Calculated properties

When CoFe0.5Al0.5 (Pm-3m) is measured, the ordered moment is 2.68 μB (film, 10 nm, for Fe, 300 K, XMCD sum rules). At the vdW-DF-cx level, Al1 Co2 Fe1 in I4/mmm shows a near-Fermi-level density of states (DOS, window half-width ≈ 0.4 eV) of 0.494 states/eV per atom, a spin polarization near the Fermi level of -11.31 % and a largest single-site spin moment (m_max) of 2.700 μB.
At the PBEsol level, F6 K2 Rh1 in P-3m1 shows a formation energy per atom of -2.22 eV atom⁻¹.
According to HISS, a neutral In vacancy defect in Au2 Bi1 In1 in Pm (24-atom cell) has a near-Fermi-level density of states (DOS, window half-width ≈ 0.4 eV) of 0.347 states/eV per atom.
At the HSE06 level, a (010) film of Y2GeAs (about 11 Å thick (on the ordered crystal's own axes), with Lu for the outermost Y) shows a near-Fermi-level density of states (DOS, window half-width ≈ 0.2 eV) of 0.262 states/eV per atom.